Calculated properties

Task: estimate the PET-OMAD-S (machine-learned potential) result for the Na-Cu-Tl compound Na4CuTl3 [P-4m2, #115].
Answer: cell volume per atom 23.3 Å³ per atom

Task: estimate the WC result for ordered Na0.8Li0.2F [R-3m, #166].
Answer: cell volume per atom 11.8 Å³ per atom

Experimentally, unstrained GaFe3 (Pm-3m) has a volume of 12.45 Å³/atom (diffraction).
Task: estimate the DFT-LDA result for L12 GaFe3 [Pm-3m, #221] (-1.6% uniaxial strain along [001]).
Answer: cell volume per atom 11.3 Å³ per atom

Task: estimate the r2SCAN meta-GGA result for yttrium scandium tantalum oxide (YScTa2O8) [P2, #3].
Answer: cell volume per atom 12.2 Å³ per atom

Q: What does GGA-PBEsol give for lead calcium niobium oxide (PbCaNb2O6) [P4/mmm, #123]?
A: The cell volume per atom is 12.9 Å³ per atom.

Q: What does GGA-PBE give for lanthanum iron carbide (La2Fe3C6) [Cmmm, #65]?
A: The cell volume per atom is 10.8 Å³ per atom.

Task: estimate the PBE+D3(BJ) result for AlB3N4 [Imm2, #44].
Answer: cell volume per atom 10.3 Å³ per atom

Q: What does Stillinger-Weber (force field) give for Hg4Se3S [P-43m] (-1.2% biaxial strain in the (001) plane)?
A: The cell volume per atom is 27.1 Å³ per atom.

Task: estimate the PBE+U result for K3NiCrO4 [Cmcm].
Answer: cell volume per atom 17.4 Å³ per atom

Task: estimate the GFN1-xTB (tight binding) result for Si3Ge5 [Cm] (+0.5% biaxial strain in the (001) plane).
Answer: cell volume per atom 23.5 Å³ per atom

Task: estimate the WC result for magnesium lanthanum yttrium oxide (MgLaYO4) [I4mm, #107] (at 2 GPa).
Answer: cell volume per atom 12.5 Å³ per atom

Task: estimate the DFT-LDA result for lead titanium tin oxide (Pb2TiSnO6) [I4/m, #87] (-0.5% biaxial strain in the (110) plane).
Answer: cell volume per atom 12.4 Å³ per atom

Task: estimate the MACE-MPA-0 (machine-learned potential) result for iron rhodium nitride (Fe3RhN) [Pm-3m, #221] (-1.6% biaxial strain in the (111) plane).
Answer: cell volume per atom 11.2 Å³ per atom

Q: What does GGA-PBE give for the Pd-Au-Ag-In compound PdAu6AgIn2 [P3m1, #156] (at 2 GPa)?
A: The cell volume per atom is 20.3 Å³ per atom.

Q: What does rev-vdW-DF2 give for PtSTe [P3m1]?
A: The cell volume per atom is 22.4 Å³ per atom.

Q: What does PET-OMat-S (machine-learned potential) give for ruthenium cobalt nickel silicide (RuCoNiSi6) [Imm2, #44] (at 4 GPa)?
A: The cell volume per atom is 13.5 Å³ per atom.

Q: What does CHGNet 0.3.0 (machine-learned potential) give for normal spinel magnesium gallium oxide (at 10 GPa)?
A: The cell volume per atom is 10.2 Å³ per atom.

Q: What does GGA-PBEsol give for the Fe-Ni compound Fe5Ni3 [C2, #5] (-1.5% uniaxial strain along [010])?
A: The cell volume per atom is 10.8 Å³ per atom.

Experimentally, unstrained GaAs (F-43m) has a volume of 22.59 Å³/atom (diffraction).
Q: What does GFN1-xTB (tight binding) give for zinc-blende GaAs [F-43m] (+1% biaxial strain in the (110) plane)?
A: The cell volume per atom is 24.4 Å³ per atom.

Task: estimate the MACE-MPA-0 (machine-learned potential) result for Zr2Si3O10 [C2].
Answer: cell volume per atom 28.1 Å³ per atom

Task: estimate the PET-OMAD-S (machine-learned potential) result for hafnium tin oxide (Hf3SnO8) [Amm2, #38].
Answer: cell volume per atom 11.1 Å³ per atom

Q: What does GGA-PBEsol give for In2GaAs3 [P3m1]?
A: The cell volume per atom is 27.0 Å³ per atom.

Measurements on Ag2S (P21/c) find a volume of 18.90 Å³/atom (diffraction).
Task: estimate the MACE-MPA-0 (machine-learned potential) result for silver(I) sulfide [Pn-3m, #224].
Answer: cell volume per atom 27.2 Å³ per atom

Q: What does GGA-PBEsol give for ordered LiTa0.5Nb0.5O3 [C2/m, #12]?
A: The cell volume per atom is 11.9 Å³ per atom.